formula	symmetry	theory	remark	K_0 [GPa]	measured
cubic antiperovskite Ca3GeO	Pm-3m	PBEsol	-	63	-
NiVSi	#194	r²SCAN	-	219	-
PbZn₂AuBa	#107	HSE06	-	50	-
Zn₅CdSSe₅	#156	Stillinger-Weber (force field)	-	64	-
AlCoIrMn	#93	SevenNet-0 (machine-learned potential)	-	201	-
UAs₂	#129	MACE-MPA-0 (machine-learned potential)	-	98	bulk modulus = 101 GPa (tetragonal anti-Cu2Sb type, powder, energy-dispersive X-ray diffraction under pressure)
NbAlPb₂O₆	#225	BEEF-vdW	-	167	-
GaCuPdPt	#99	PBEsol	-	196	-
NiZn2Al	P63/mmc	PET-OMat-S (machine-learned potential)	-	107	-
As₂SSe₂	#12	rev-vdW-DF2	-	31	-
MgBeMn2Te4	R3m	r²SCAN	not the ground state	43	-
ordered In₀.₅Al₀.₅N	#26	PBEsol	-	166	-